Computed values

GdScAl₂ [Fm-3m, No. 225]; r²SCAN; net magnetic moment μ: 0.00 μ_B/atom
TiVZnGa [F-43m, No. 216]; r²SCAN; formation energy: -0.20 eV/atom
BaCaLaRuO6 [P21]; r²SCAN; density: 5.55 g/cm³; E_coh: 5.73 eV/atom
Sr₂PO₃F₃ [P1, No. 1]; r²SCAN; density: 4.10 g/cm³; decomposition energy ΔE_d (compound minus competing phases): 22 meV atom⁻¹; E_coh: 5.48 eV/atom
CoMnTc₂O₆ [R3, No. 146]; r2SCAN+U; net magnetic moment μ: 0.20 μ_B/atom
LaScS₄ [P2₁, No. 4]; r2SCAN+rVV10; volume: 20.6 A^3/atom
Ca2MnTcO6 [P21/c]; r²SCAN; calculated band-gap energy: 0.18 eV
Cs₂LuReH₆ [Fm-3m, No. 225]; r2SCAN+rVV10; formation energy: 0.08 eV/atom
YB₃C₃ [R-3c, No. 167]; r²SCAN; K_0: 165 GPa
Sr₂Pt [Pa-3, No. 205]; GGA-PBE; volume: 35.4 A^3/atom
SrGe(BO₃)₂ [R-3, No. 148]; r²SCAN; net magnetic moment μ: 0.00 μ_B/atom
Fe₅(OH)₃F₇ [P1, No. 1]; r2SCAN+U; density: 3.97 g/cm³; decomposition energy ΔE_d (compound minus competing phases): 16 meV atom⁻¹
LuZn₂GaO₅ [P6₃/mmc, No. 194]; HSE; calculated band-gap energy: 3.72 eV
RbBe₂F₅ [R3, No. 146]; r2SCAN+rVV10; density: 3.04 g/cm³; decomposition energy ΔE_d (compound minus competing phases): 23 meV atom⁻¹; E_coh: 5.07 eV/atom
Cs6V2Cl7F5 [P4/mmm]; r2SCAN+U; volume: 26.7 A^3/atom
CaUN₂ [R-3m, No. 166]; r²SCAN; density: 8.32 g/cm³; decomposition energy ΔE_d (compound minus competing phases): 47 meV atom⁻¹; E_coh: 5.80 eV/atom; DOS(E_F): 0.43 per eV per atom
Mn₂O₃Br [R-3m, No. 166]; GGA-PBE; net magnetic moment μ: 0.67 μ_B/atom
B2 TaMo; r²SCAN; density: 13.83 g/cm³; E_coh: 6.99 eV/atom; DOS(E_F): 0.57 per eV per atom
Rb₂FeIO₆ [Fm-3m, No. 225]; r2SCAN+rVV10; net magnetic moment μ: 0.00 μ_B/atom
Na₂Li₂Ba [I4/mmm, No. 139]; GGA-PBE; net magnetic moment μ: 0.00 μ_B/atom
EuGdN₂ [P4/mmm, No. 123]; r²SCAN; net magnetic moment μ: 3.25 μ_B/atom
TlCuCrF6 [C2/c]; r2SCAN+rVV10; formation energy: -2.46 eV/atom
ErIr₄B₄ [P4₂/nmc, No. 137]; GGA-PBE; shear modulus: 95.5 GPa; elastic modulus (E): 255 GPa
TlFeI3 [Pnma]; r2SCAN+U; volume: 35.2 A^3/atom; vs experiment: volume 33.77 Å³/atom (diffraction)